Task: estimate the DFT (r2SCAN) result for SrCaWO5 (space group P212121).
Answer: volume 13.2 Å3/atom

Q: What does r²SCAN+rVV10 give for monoclinic LaCu3Sb2 (space group C2/m) (no spin)?
A: The calculated Eg is 0.00 eV.

Task: estimate the r²SCAN+rVV10 result for HfWO5 (space group P21/c).
Answer: crystal density 8.66 g/cm3, signed distance to the hull of all other phases (positive above) 37 meV per atom and energy of cohesion 7.14 eV per atom

Q: What does r²SCAN+rVV10 give for antifluorite Be2Si?
A: The crystal density is 2.08 g/cm3, the energy of cohesion is 3.95 eV per atom and the DOS(EF) is 0.123 per eV per atom.

Task: estimate the r²SCAN+U result for Lu2CuMnO5 (space group P-6m2).
Answer: incompressibility 157 GPa

Task: estimate the the learned potential PET-OMATPES, at its own relaxed structure and not DFT's result for hexagonal CoGe (space group P63mc).
Answer: MLIP-relaxed volume 12.93 Å3/atom, MLIP formation energy (MLIP-relaxed structures) 0.030 eV per atom and ML-potential decomposition energy (negative if stable, all structures relaxed with the same potential) 135 meV per atom

Q: What does r²SCAN+rVV10 give for trigonal Bi2ZnFeTe5 (space group P-3m1)?
A: The calculated Eg^dir is 0.85 eV.

Q: What does DFT (r2SCAN) give for tetragonal TiReO4 (space group I41md)?
A: The enthalpy of formation is -2.37 eV per atom.

Q: What does r²SCAN+rVV10 give for tetragonal MgMoF8 (space group P-421m)?
A: The magnetization M is 0.00 μB per atom.

Task: estimate the DFT (r2SCAN) result for Mg3RuO6 (space group R-3).
Answer: crystal density 4.20 g/cm3, signed distance to the hull of all other phases (positive above) 59 meV per atom, energy of cohesion 4.96 eV per atom and DOS(EF) 0.31 per eV per atom

Task: estimate the DFT (r2SCAN) result for orthorhombic LaNbSn2 (space group Cmcm).
Answer: enthalpy of formation -0.55 eV per atom

Q: What does DFT (r2SCAN) give for rhombohedral Co3Cu5 (space group R-3m)?
A: The crystal density is 9.17 g/cm3, the signed distance to the hull of all other phases (positive above) is 21 meV per atom, the energy of cohesion is 4.19 eV per atom and the DOS(EF) is 0.46 per eV per atom.

Task: estimate the r²SCAN+rVV10 result for triclinic AgZn2InSe3S (space group P1).
Answer: crystal density 5.40 g/cm3, signed distance to the hull of all other phases (positive above) 25 meV per atom and energy of cohesion 3.22 eV per atom

Task: estimate the DFT (r2SCAN) result for ZrRuTe (space group F-43m).
Answer: calculated Eg^dir 1.35 eV

Q: What does DFT (r2SCAN) give for the (112) surface of V5Si3 (space group I4/mcm)?
A: The work function is 3.97 eV.

Task: estimate the r²SCAN+rVV10 result for Co3TiS5 (space group P-3m1) (remark: the magnetic order is undecided).
Answer: magnetization M 0.06 μB per atom

Task: estimate the the learned potential PET-MAD, at its own relaxed structure and not DFT's result for monoclinic SrAl3Ge2 (space group C2/m).
Answer: MLIP-relaxed volume 21.96 Å3/atom, MLIP formation energy (MLIP-relaxed structures) -0.370 eV per atom and ML-potential decomposition energy (negative if stable, all structures relaxed with the same potential) 49 meV per atom

Q: What does DFT (r2SCAN) give for antiperovskite Rb3AuO (space group Pm-3m)?
A: The incompressibility is 18 GPa.

Q: What does DFT (r2SCAN) give for tetragonal KAl5P4Te2 (space group I-4m2)?
A: The magnetization M is 0.00 μB per atom.

Task: estimate the r²SCAN+U result for the (100) surface of FeAlRh2O6 (space group Pmma) (remark: may be polar).
Answer: specific surface energy 0.94 J/m²

Task: estimate the DFT (r2SCAN) result for trigonal TiVS2 (space group P-3m1).
Answer: magnetization M 0.00 μB per atom

Q: What does DFT (r2SCAN) give for BaAuInO4 (space group C2/m)?
A: The volume is 17.8 Å3/atom.

Task: estimate the r²SCAN+U result for orthorhombic MnVSiO4 (space group Pnma).
Answer: largest site-resolved magnetic moment 4.23 Bohr magnetons, saturation magnetization 0.00 T and energy gain of the FM state over the most stable alternative spin configuration -57 meV per magnetic atom

Q: What does r²SCAN+rVV10 give for NiAlAsSe (space group P3m1)?
A: The crystal density is 5.22 g/cm3, the energy of cohesion is 4.15 eV per atom and the DOS(EF) is 0.322 per eV per atom.

Task: estimate the r²SCAN+U result for monoclinic VOF (space group P2/m).
Answer: volume 10.8 Å3/atom

Q: What does DFT (r2SCAN) give for K2TaTcO5F (space group Cmmm)?
A: The rigidity modulus is 101 GPa and the Young's modulus of elasticity is 251 GPa.

Q: What does DFT (r2SCAN) give for Ga2SiN3 (space group P21/c)?
A: The magnetization M is 0.00 μB per atom.

Task: estimate the DFT (r2SCAN) result for tetragonal MgTi2Au (space group P4/nmm).
Answer: crystal density 7.31 g/cm3, signed distance to the hull of all other phases (positive above) 107 meV per atom, energy of cohesion 3.92 eV per atom and DOS(EF) 0.68 per eV per atom

Task: estimate the the RPA on the volume (on PBEsol's orbitals) result for Na2BeO2 (space group Ibam).
Answer: V0 (RPA) 10.18 Å3/atom
Experiment gives Na2BeO2 (P21) a volume of 11.89 Å³/atom (diffraction).

Task: estimate the r²SCAN+U result for trigonal ZnNiFeInO5 (space group P3m1).
Answer: spin-spiral stabilization energy relative to the most stable collinear configuration 7.8 meV per magnetic atom, twist rate of the spin spiral 737 ° per nm, modulation period of the spiral spin structure 5 Å and departure from collinearity between the closest mutually rotated neighbouring moments in the spiral 60 °

Q: What does r²SCAN+U+rVV10 give for Mo2OBr2 (space group C2/m)?
A: The volume is 23.1 Å3/atom.

Q: What does r²SCAN+U give for Mg3NiFe2Sc2Mo4O16 (space group P2/m)?
A: The magnetization M is 0.29 μB per atom.